DFT results

At the r²SCAN level, tetragonal Sc4Ag3Au [P4/mmm, no. 123] shows a rigidity modulus of 36.3 GPa, a Young's modulus (Y) of 96.6 GPa, a Poisson's ratio σ of 0.33, a mass density of 7.35 g/cm3, a bulk modulus of 95.0 GPa and an elastic anisotropy index Aᵁ of 0.77.

According to r²SCAN, tetragonal PdSn4 [P4/nbm, no. 125] has a rigidity modulus of 20.7 GPa, a Young's modulus (Y) of 55.8 GPa, a Poisson's ratio σ of 0.35, a mass density of 7.93 g/cm3, a bulk modulus of 61.5 GPa and an elastic anisotropy index Aᵁ of 0.31. Measurements on PdSn4 (Ccce) find a bulk modulus of 89 GPa (powder).

At the r2SCAN+rVV10 level, triclinic C24H28Nd2O26 [P-1, no. 2] shows a rigidity modulus of 14.0 GPa, a Young's modulus (Y) of 36.7 GPa, a Poisson's ratio σ of 0.31, a mass density of 2.24 g/cm3, a bulk modulus of 23.2 GPa and an elastic anisotropy index Aᵁ of 5.8.

According to r2SCAN+rVV10, triclinic C24H16F4I2N2 [P-1, no. 2] has a rigidity modulus of 7.3 GPa, a Young's modulus (Y) of 19.0 GPa, a Poisson's ratio σ of 0.31, a mass density of 2.09 g/cm3, a bulk modulus of 11.8 GPa and an elastic anisotropy index Aᵁ of 24.

According to r²SCAN, rhombohedral Sc2AlCrS6 [R3, no. 146] has a rigidity modulus of 41.2 GPa, a Young's modulus (Y) of 108 GPa, a Poisson's ratio σ of 0.31, a mass density of 3.14 g/cm3, a bulk modulus of 92.0 GPa and an elastic anisotropy index Aᵁ of 0.10.

According to r²SCAN, tetragonal beryllium sulfide [P42/mnm, no. 136] has a rigidity modulus of 49.6 GPa, a Young's modulus (Y) of 126 GPa, a Poisson's ratio σ of 0.27, a mass density of 2.26 g/cm3, a bulk modulus of 89.2 GPa and an elastic anisotropy index Aᵁ of 0.33. When BeS (F-43m) is measured, the bulk modulus is 105 GPa. When BeS (cubic, F-43m) is measured, the density is 2.36 g/cm³ (298 K).

At the r²SCAN level, orthorhombic Zr4ZnO2 [Cmcm, no. 63] shows a rigidity modulus of 79.3 GPa, a Young's modulus (Y) of 205 GPa, a Poisson's ratio σ of 0.29, a mass density of 7.10 g/cm3, a bulk modulus of 161 GPa and an elastic anisotropy index Aᵁ of 0.33.

According to r²SCAN, monoclinic aluminum phosphate [C2, no. 5] has a rigidity modulus of 17.1 GPa, a Young's modulus (Y) of 34.1 GPa, a Poisson's ratio σ of 0.00, a mass density of 2.09 g/cm3, a bulk modulus of 10.7 GPa and an elastic anisotropy index Aᵁ of 2.4. Experimentally, AlPO4 (berlinite, P3121) has a density of 2.56 g/cm³ and a bulk modulus of 36 GPa (single crystal, isothermal, K' assumed 4, diamond anvil cell XRD). Experimentally, AlPO4 (α-quartz type, P3121) has a shear modulus of 33.02 GPa (298 K, Hill average from single-crystal constants, ultrasonic pulse) and a Poisson's ratio of 0.09 (298 K, Hill average from single-crystal constants, ultrasonic pulse).